Calculated properties

According to rigid-ion Morse (force field), tetragonal zirconia (remark: doubtful) has a volume of 11.0 Å³/atom. Experimentally, it has a volume of 11.16 Å³/atom (diffraction).
At the r2SCAN meta-GGA level, orthorhombic ordered Ta<sub>1.5</sub>Nb<sub>1.5</sub>W (space group Pmmm) shows a volume of 17.4 Å³/atom.